Relaxed structures from a DFT study of interstitial Ni in La2O3 (P-3m1)

They can include metastable forms and reference structures, such as a clean host or a free molecule. Learned potentials proposed many of the starting structures, and made any amorphous part.

A periodic cell (La24NiO36, charge +4), relaxed in DD-RSH-CAM with forces of up to 0.13 eV/Å left:
61
Lattice="7.8705 0 -6.1266 -3.9353 6.8161 -6.1266 3.9353 6.8161 6.1266" pbc="T T T"
Ni 3.88 6.817 -9.159
O 5.549 5.766 -8.397
O 4.062 8.724 -8.424
O 2.177 5.813 -8.23
La 1.842 8.005 -7.431
La 3.864 4.414 -7.275
La 6.052 8.05 -7.291
O 7.755 6.679 -6.276
O 2.063 10.116 -6.186
O 5.918 3.461 -6.124
O -0.046 6.951 -6.08
O 5.994 10.228 -6.132
O 3.992 6.858 -5.918
La 7.795 2.434 -4.906
La -1.855 5.637 -4.944
La 5.804 12.478 -4.835
La 4.019 2.186 -4.53
La 2.004 5.696 -4.536
La 5.891 5.723 -4.533
La 3.91 9.037 -4.537
La -0.06 9.077 -4.537
La 7.923 9.254 -4.457
O 6.114 1.002 -3.962
O 3.941 4.483 -3.975
O -0.034 4.6 -3.976
O 4.007 11.357 -3.957
O 7.85 4.503 -3.921
O 1.918 7.962 -3.911
O 5.982 8.014 -3.936
O -2.313 7.899 -3.834
O 7.999 11.736 -3.773
O -0.027 2.299 -2.222
O 3.962 2.252 -2.202
O 9.818 5.641 -2.229
O 1.964 5.655 -2.163
O -0.031 9.068 -2.183
O 2.058 12.483 -2.196
O 5.915 5.672 -2.119
O 3.913 9.104 -2.133
O 7.882 9.138 -2.118
La 1.931 1.143 -1.618
La 7.867 4.502 -1.591
La -0.049 4.581 -1.617
La 9.856 7.893 -1.609
La 0.038 11.396 -1.606
La 4.066 11.378 -1.62
La 3.925 4.544 -1.518
La 1.969 7.922 -1.504
La 5.876 7.955 -1.501
O 5.86 10.245 -0.054
O 1.905 3.367 0.005
O 7.974 6.725 0.023
O 3.904 6.835 -0.022
O 1.857 10.337 0.113
La 1.962 5.661 1.48
La 5.933 5.663 1.493
La 3.936 9.092 1.48
O 3.96 4.527 2.094
O 1.912 7.953 2.107
O 5.926 7.951 2.096
O 3.971 6.763 5.933

A periodic cell (La24NiO36, charge +4), relaxed in r2SCAN with forces of up to 0.23 eV/Å left:
61
Lattice="7.8705 0 -6.1266 -3.9353 6.8161 -6.1266 3.9353 6.8161 6.1266" pbc="T T T"
Ni 3.956 6.813 -9.185
O 2.394 5.916 -8.293
O 5.457 5.951 -8.285
O 3.943 8.583 -8.297
La 3.939 4.435 -7.277
La 1.873 8.015 -7.317
La 6.001 8.021 -7.267
O 1.941 3.5 -6.172
O 7.801 6.717 -6.185
O 2.068 10.194 -6.17
O 5.926 3.422 -6.134
O 0 6.845 -6.112
O 5.929 10.249 -6.122
O 3.929 6.823 -5.776
La -1.87 5.62 -4.995
La 5.819 12.449 -4.951
La 7.862 2.396 -4.93
La 4.039 2.177 -4.522
La 2.01 5.681 -4.514
La 5.886 5.718 -4.516
La -0.127 9.035 -4.516
La 3.913 9.054 -4.513
La 7.902 9.248 -4.501
O -0.076 4.608 -3.955
O -2.412 7.685 -3.963
O 7.884 11.861 -3.95
O 6.304 0.899 -3.939
O 3.949 4.445 -3.936
O 7.852 4.464 -3.917
O 1.887 7.989 -3.917
O 5.982 8.013 -3.922
O 4.031 11.396 -3.943
O 4.001 2.216 -2.194
O -0.012 2.352 -2.231
O 9.784 5.626 -2.217
O -0.092 9.051 -2.194
O 7.891 9.184 -2.173
O 2.063 12.464 -2.202
O 1.947 5.658 -2.118
O 5.92 5.677 -2.112
O 3.928 9.132 -2.108
La 1.923 1.142 -1.615
La 7.845 4.447 -1.593
La -0.097 4.632 -1.617
La 9.864 7.913 -1.621
La 0.027 11.386 -1.625
La 4.091 11.413 -1.619
La 3.925 4.526 -1.471
La 1.954 7.969 -1.472
La 5.924 7.965 -1.461
O 1.966 3.325 0.032
O 3.924 6.822 -0.009
O 7.93 6.841 0.002
O 1.855 10.23 0.037
La 1.947 5.67 1.467
La 5.922 5.66 1.462
La 3.939 9.107 1.461
O 3.95 4.502 2.094
O 1.925 7.96 2.099
O 5.933 7.973 2.096
O 3.925 6.82 5.788

A periodic cell (La24NiO36, charge +3, atomic moments summing to 0.9 μB), relaxed in r2SCAN with forces of up to 0.15 eV/Å left:
61
Lattice="7.8705 0 -6.1266 -3.9353 6.8161 -6.1266 3.9353 6.8161 6.1266" pbc="T T T"
O 4.081 6.75 -11.689
Ni 4.678 6.391 -9.852
O 2.003 5.678 -8.445
O 5.667 5.819 -8.375
O 3.96 9.119 -8.319
La 1.976 7.962 -7.696
La 3.868 4.532 -7.482
La 5.907 8.023 -7.488
O 5.901 3.517 -6.197
O 7.786 6.801 -6.212
O 0.144 6.843 -6.138
O 3.854 6.829 -6.101
O 1.9 10.19 -6.115
O 5.984 10.251 -6.129
La -1.562 5.421 -5.403
La 7.825 2.397 -4.658
La 3.863 9.023 -4.658
La 5.811 12.547 -4.738
La 3.893 2.268 -4.614
La 1.991 5.692 -4.585
La 5.895 5.707 -4.595
La -0.01 9.066 -4.646
La 7.855 9.135 -4.6
O 5.873 1.193 -4.033
O -0.024 4.496 -4.018
O 3.927 4.535 -3.981
O 5.908 7.978 -4.011
O 3.895 11.343 -4.042
O 7.874 4.608 -3.921
O -2.055 7.756 -3.92
O 1.919 7.94 -3.932
O 8.012 11.534 -3.937
O 3.913 2.268 -2.191
O 1.915 5.626 -2.152
O 5.875 5.677 -2.157
O 3.915 9.03 -2.244
O -0.063 9.067 -2.23
O 7.825 9.153 -2.2
O -0.045 2.251 -2.134
O 9.867 5.74 -2.086
O 1.989 12.474 -1.897
La 4.083 11.256 -1.723
La 1.974 1.235 -1.55
La -0.119 4.595 -1.606
La 9.729 8.025 -1.554
La -0.068 11.276 -1.579
La 3.919 4.534 -1.516
La 7.845 4.566 -1.514
La 1.921 7.916 -1.525
La 5.872 7.936 -1.534
O 5.866 10.225 -0.101
O 3.919 6.813 0.037
O 7.836 6.827 -0.001
O 1.974 10.053 -0.012
O 1.944 3.33 0.064
La 1.953 5.686 1.499
La 5.846 5.67 1.484
La 3.915 8.994 1.499
O 3.92 4.536 2.176
O 1.899 7.944 2.177
O 5.883 7.912 2.197

A periodic cell (La24NiO36, charge +1, atomic moments summing to 0.9 μB), relaxed in r2SCAN:
61
Lattice="7.8705 0 -6.1266 -3.9353 6.8161 -6.1266 3.9353 6.8161 6.1266" pbc="T T T"
O 1.971 5.668 -8.296
O 5.905 5.677 -8.256
O 3.957 9.098 -8.31
La 2.015 7.953 -7.65
La 3.932 4.524 -7.63
La 5.913 7.965 -7.61
O 5.841 3.366 -6.15
O 7.855 0.08 -6.146
O 1.961 3.426 -6.123
O -0.012 6.751 -6.065
O 3.943 6.792 -6.129
O 7.849 6.968 -6.13
O 2.049 10.166 -6.136
O 5.875 10.194 -6.103
La 0.037 8.971 -4.789
La 3.942 2.261 -4.607
La 7.892 2.285 -4.621
La 1.968 5.641 -4.6
La 5.836 5.671 -4.602
La 3.921 9.096 -4.624
La 5.823 12.518 -4.56
La -1.87 5.713 -4.49
La 7.804 9.036 -4.545
O 7.884 11.381 -4.091
O 7.825 4.591 -4.027
O 1.958 7.924 -3.974
O 5.903 1.141 -3.938
O 0.025 4.515 -3.904
O 3.91 4.51 -3.913
O -1.941 7.947 -3.945
O 5.859 7.919 -3.915
O 3.888 11.378 -3.926
Ni -1.164 10.706 -2.83
O 9.911 5.571 -2.272
O -0.039 9.249 -2.274
O -0.052 2.224 -2.228
O 3.919 9.102 -2.188
O 7.832 9.079 -2.153
O 1.874 12.441 -2.152
O 3.94 2.251 -2.113
O 1.944 5.691 -2.096
O 5.855 5.66 -2.128
La 1.931 8.008 -1.565
La 1.919 1.147 -1.547
La -0.008 4.457 -1.495
La 3.895 4.528 -1.478
La 7.838 4.553 -1.515
La 5.847 7.941 -1.482
La 9.816 7.896 -1.527
La 3.932 11.354 -1.495
La 0.191 11.48 -0.89
O 1.802 3.279 -0.141
O 7.945 6.743 -0.032
O 3.869 6.935 -0.025
O 2.045 10.213 -0.005
La 1.865 5.796 1.335
La 5.842 5.63 1.539
La 3.917 9.059 1.488
O 3.799 4.487 1.761
O 5.915 7.908 2.138
O 1.917 7.949 2.18
